Within DFT-PBEsol, ordered Li0.5Na0.5InSe2 [No. 82] is found to have a calculated bandgap of 1.52 eV.
Ge2BiInS5 [No. 156] was studied in DFT (LDA), where its calculated bandgap equals 0.67 eV.
silicon nitride [No. 159] (in the unit cell of Ge3N4) was studied in DFT (r2SCAN), where its calculated bandgap equals 3.76 eV. When unstrained Si3N4 (P31c) is measured, the optical gap is 5.6 eV (powder, diffuse reflectance edge).
CdZnTe2 [P-4m2] (-1.5% uniaxial strain along [100]) was studied in HSE06@PBE, where its calculated bandgap equals 1.64 eV.
Within DFT-PBE, ZrHf2C2Si [No. 156] (biaxially strained by -3.6% in the (0001) plane) is found to have a calculated bandgap of 0.00 eV.
Ca2OF2 [No. 65] (under an applied pressure of 1.5 GPa) was studied in DFT (r2SCAN), where its calculated bandgap equals 3.48 eV.
Within DFT (LDA), Hf2TaC3 [No. 164] is found to have a calculated bandgap of 0.00 eV.
Al4P3N [No. 215] was studied in HSE06@PBE, where its calculated bandgap equals 1.30 eV.
Within DFT-PBE, α-tellurium dioxide (-2.4% strain applied along the [110] axis) is found to have a calculated bandgap of 2.65 eV. When unstrained TeO2 (α, P41212) is measured, the optical gap is 3.75 eV.
ordered KTa0.5Nb0.5O3 [No. 123] was studied in DFT-PBE, where its calculated bandgap equals 1.52 eV. Measurements on KTa0.5Nb0.5O3 (alloy) find a band gap of 3.6 eV.
Within DFT-PBEsol, ordered In0.2Al0.8Sb [No. 160] (under an applied pressure of 3 GPa) is found to have a calculated bandgap of 0.76 eV.
kesterite CZTSe (biaxially strained by +1.5% in the (001) plane) was studied in DFT (r2SCAN), where its calculated bandgap equals 0.00 eV. Experiment gives unstrained Cu2ZnSnSe4 (kesterite, I-4) a band gap of 1.0 eV (approximate value).
Within hybrid DFT (HSE06), Sc2O2Se [No. 139] (under an applied pressure of 5 GPa) is found to have a calculated bandgap of 1.97 eV.
Within revTPSS, SnPb4STe4 [No. 160] is found to have a calculated bandgap of 0.56 eV.
Within HSEsol, ordered Sc0.75In0.25N [No. 12] (biaxially strained by +2.25% in the (001) plane) is found to have a calculated bandgap of 1.96 eV.
TaW2N3 [No. 155] (+3% biaxial strain parallel to (0001), zero out-of-plane strain) was studied in DFT (r2SCAN), where its calculated bandgap equals 0.00 eV.
Within DFT (r2SCAN), Mg2CdSnO4 [No. 6] (under an applied pressure of 4 GPa) (remark: doubtful: the cells may differ in a second way, such as a distortion that only some of them made, so their differences needn't come from the stated change) is found to have a calculated bandgap of 1.23 eV.
Within DFT (r2SCAN), alpha-Ga2O3 [R-3c] is found to have a calculated bandgap of 3.42 eV. Experiment gives it a band gap of 5.1 eV (α, corundum).
Within revTPSS, ordered YSc2.5In0.5N4 [No. 65] (+1.5% [010]/[001] shear strain) is found to have a calculated bandgap of 0.43 eV.
Within r²SCAN+D3(BJ), α-AgF2 [Pbca] (+3% biaxial strain in the (001) plane) is found to have a calculated bandgap of 0.00 eV. When unstrained AgF2 (alpha-AgF2, Pbca) is measured, the band gap is 2.2 eV (ceramic, spectroscopic ellipsometry).
Within DFT-PBEsol, cuprous chloride [No. 141] (+1.6% strain applied along the [100] axis) is found to have a calculated bandgap of 1.41 eV. Measurements on unstrained CuCl (F-43m) find a band gap of 3.4 eV (direct).
ordered Zr0.5Ti0.5O2 [No. 31] was studied in HSE06+D3(BJ), where its calculated bandgap equals 4.99 eV. Experiment gives Zr0.5Ti0.5O2 (alloy, Pbcn) a band gap of 3.65 eV (diffuse reflectance at room temperature).
tetragonal hafnia was studied in SCAN, where its calculated bandgap equals 5.28 eV. Experiment gives HfO2 (phase not stated) a band gap of 5.68 eV (approximate value).
Zr2SeTe3 [P-3m1] was studied in PBE+D3(BJ), where its calculated bandgap equals 0.00 eV.